Crystal  Space group  System  Method  Remark  Result  observed
triclinic ordered CuTe<sub>0.25</sub>Se<sub>0.25</sub>S<sub>1.5</sub>  #1  -  PET-OMat-S (machine-learned potential)  -  Hill-averaged shear modulus G<sub>H</sub> 21.09 GPa; modulus of elasticity (Hill average) 55.56 GPa; Poisson's ratio (Voigt–Reuss–Hill average) 0.317; polycrystalline longitudinal elastic wave velocity v<sub>l</sub> 4.170 km s⁻¹; transverse wave speed c<sub>T</sub> in a polycrystalline solid 2.157 km s⁻¹; θ<sub>D</sub> from elastic constants 265.1 K  -
WFe3Si2  P4/mmm  at 6 GPa  vdW-DF2  -  DOS within ~0.2 eV of E<sub>F</sub> 0.464 states/eV per atom  -
monoclinic NaCuIn<sub>2</sub>Se<sub>2</sub>Te<sub>2</sub>  #5  -  DFT-r2SCAN  -  mean distance d<sub>avg</sub> of the 4 nearest atoms from the Na site 2.884 Å  -
BaSrGa2  P2/m  P-1 order with 56% unlike pairs  DFT (LDA)  doubtful: it includes the strain energy of another functional's geometry  E − E(Cmcm ordering) -4.106 meV atom⁻¹  -
HfZrS3Se  Cm  -  r²SCAN+D3(BJ)  doubtful  average electron effective mass 0.64 m₀  -
monoclinic HfNiSi<sub>3</sub>  #10  -  DFT-HSE06  -  DOS within ~0.2 eV of E<sub>F</sub> 0.144 states/eV per atom  -
orthorhombic MnB<sub>4</sub>  #58  (100) in-plane biaxial strain of +2%  PET-OMat-S (machine-learned potential)  -  volume 7 Å³/atom  unstrained MnB4 (C2/m): volume = 7.33 Å³/atom (diffraction)
monoclinic Hf<sub>2</sub>PtS<sub>6</sub>  #12  at 6 gigapascals  rVV10  -  hole effective mass (harmonic mean over directions) 0.981 m₀  -
tetragonal Ni<sub>6</sub>AlS<sub>2</sub>  #107  -  MS1  doubtful: it includes the strain energy of another functional's geometry  formation energy from the elements -0.4 eV per atom  -
V3Fe2  P4/mmm  -  DFT-PBEsol  doubtful  spin polarisation in the vicinity of the Fermi level 43.87 %  -
Zn7CuO8  P4/mmm  +2% biaxial strain in the (110) plane, other dimensions held  DFT-HSE06  doubtful  calculated energy band gap 1.0 eV  -
LuPt2Ni  P4/mmm  -  MS2  -  DOS within ~0.2 eV of E<sub>F</sub> 0.510 states/eV per atom; average electron speed at the Fermi level 3.662 10⁵ m/s; spin polarisation in the vicinity of the Fermi level -69.19 %; largest local magnetic moment (spin contribution) 0.585 Bohr magnetons  -